First-principles data

Compound & Symmetry & System & Theory & Remark & Result & measured \\
\hline
KCr5S8 & C2/m & neutral interstitial potassium (K_i), periodic cell with 28 atoms & LDA & not the ground state; doubtful: the moment doesn't fit the electron count, so bands are partly filled on this k-mesh & total spin moment m_s of the cell 29.59 μB; maximum spin magnetic moment on a single atom 3.181 μB & - \\
ScPtGa & P31m & mercury on the gallium site (Hg_Ga), 1 in every 9 substituted & OFR2 & - & DOS near E_F (about ±0.4 eV) 0.583 states/eV per atom & - \\
HfRuCoAl & F-43m & - & PBEsol & without LO-TO splitting & highest phonon wavenumber at q = 0 (without LO–TO splitting) 298 cm⁻¹ & - \\
CaTlBr3 & P21/m & - & TASK & doubtful & hole effective mass m_h* harmonically averaged over directions 1.157 m_e & - \\
Ag2Cu3Al2 & R3m & neutral copper vacancy (V_Cu) (next to 3 Al and 9 Cu), periodic cell with 28 atoms & r2SCAN+D3(BJ)-ATM & - & DOS near E_F (about ±0.4 eV) 0.290 states/eV per atom & - \\
Sc4TiSb5 & I4/mmm & (001) slab, 14.4 Å thick & r2SCAN & - & DOS near E_F (about ±0.2 eV) 0.321 states/eV per atom & - \\
LiZn2GaSe4 & I-42m & - & PBEsol & - & bulk modulus B_0 52 GPa & - \\
YLuCl6 & Fm-3m & - & PBEsol & doubtful & electron band mass 0.64 m_e & - \\
Be3Zn3SeTe5 & P3m1 & magnesium on the beryllium site (Mg_Be) (site 1 of 3), 1 in every 9 substituted & r2SCAN & - & cell parameter a 4.136 Å; lattice constant c 20.42 Å; doped-site bond distance d_avg, averaged over the 4 nearest neighbours 2.698 Å; volume change per atom 2.184 % & - \\
α-quartz GeO2 & P3121 & (10-11) slab, 10.3 Å thick & HISS & - & ionization potential (IP) 9.32 eV & - \\
Sr2Au3AgGa4 & C222 & Cu substituting for Au (5-fold site), 1 in 9 & PBEsol & - & substitutional energy 0.81 eV & - \\
Nb5SeO & Cmmm & - & r2SCAN+D3(BJ) & - & computed band gap 0.00 eV & - \\
half-Heusler NaCdAs & - & - & LDA & - & mean atomic volume 22.0 Å^3/atom & NaCdAs (Pnma): volume 22.71 Å³/atom (diffraction) \\
NbPt2 & Immm & (110) slab, 9.1 Å thick & MACE-MPA-0 (machine-learned potential) & - & surface energy γ 1.83 J m⁻² & - \\
Ge3BiGaTe6 & Cm & neutral copper in an interstitial position (Cu_i), periodic cell with 33 atoms & r2SCAN+rVV10 & - & DOS near E_F (about ±0.4 eV) 0.295 states/eV per atom & - \\
Fe3Ni & R-3m & neutral Fe vacancy, 32-atom cell & PBEsol & - & DOS near E_F (about ±0.4 eV) 1.016 states/eV per atom; spin polarization P close to the Fermi level -33.83 %; total spin moment m_s of the cell 63.42 μB; maximum spin magnetic moment on a single atom 2.650 μB & - \\
BaMgAl2Si & Imm2 & (010) slab, 9.2 Å thick & HISS & doubtful: it includes the strain energy of another functional's geometry & surface energy γ 0.94 J m⁻² & - \\
V3W3Mo2 & Immm & (100) slab, 7.7 Å thick & mBEEF & - & work function 4.00 eV & - \\
Sr2SeBr2 & R-3m & atomically thin sheet, 1 ML & PBEsol+D3(BJ)+SOC & - & CBM depth below vacuum 3.29 eV & - \\
KIO3 & R3 & neutral O vacancy (site 3 of 4), 40-atom cell, from the pure elements & WC & doubtful: it includes the strain energy of another functional's geometry & E_f 0.94 eV & - \\
Sn8Si7C & Cm & neutral carbon-on-silicon antisite defect (C_Si) (site 2 of 7), periodic cell with 48 atoms & r2SCAN & - & computed HOMO-LUMO energy gap ΔE_HL 0.000 eV & - \\
PdAg4Zn5 & P4/mmm & - & r2SCAN & - & cell parameter a 3.123 Å; lattice constant c 15.57 Å; ρ 9.457 g cm⁻³; avg. NN distance r_NN 2.690 Å; shortest interatomic contact 2.628 Å & - \\
PdCu6 & R-3m & Zn substituting for Cu (site 3 of 3), 1 in 24 & PBEsol & - & substitutional energy -0.44 eV & - \\
La3Sn4Bi & I4/mcm & neutral tin-on-bismuth antisite defect (Sn_Bi), 32-atom cell, μ_i = μ_i(pure element) & LDA & doubtful: it includes the strain energy of another functional's geometry & E_f 0.40 eV & - \\
Ni8Cu & I4/mmm & (110) slab, 15.6 Å thick & PET-OMat-S (machine-learned potential) & - & surface energy γ 2.47 J m⁻² & - \\
Rh2Sn & Pnma & (110) slab, 5.0 Å thick & HSE12 & - & DOS near E_F (about ±0.2 eV) 0.588 states/eV per atom & - \\
ScPdP & Pnma & (001) surface, 3.7 Å film & r2SCAN & - & CBM depth below vacuum 3.52 eV & - \\
ordered InTe0.5Se0.5 & R-3m & - & PET-MAD-S 1.6 (machine-learned potential) & - & G_Hill 18.10 GPa; polycrystalline Young's modulus (Hill) 47.94 GPa; stiffness matrix element C11 68.98 GPa; stiffness matrix element C12 33.35 GPa; stiffness matrix element C13 34.71 GPa; stiffness matrix element C33 66.64 GPa & - \\
Na2SnICl3 & Amm2 & - & PBEsol & - & computed band gap 2.58 eV & - \\
TiMoGe2Si2 & F222 & - & r2SCAN & - & bulk modulus B_0 154 GPa & - \\
ordered In0.625Ga0.375P0.5As0.5 & Cm & - & evGW@r2SCAN & - & computed widest DOS gap near the Fermi level E_F 1.098 eV; computed HOMO-LUMO energy gap ΔE_HL 1.098 eV & - \\
La4CoNi3O10 & P-1 & - & HSE06 & - & computed band gap 2.81 eV & - \\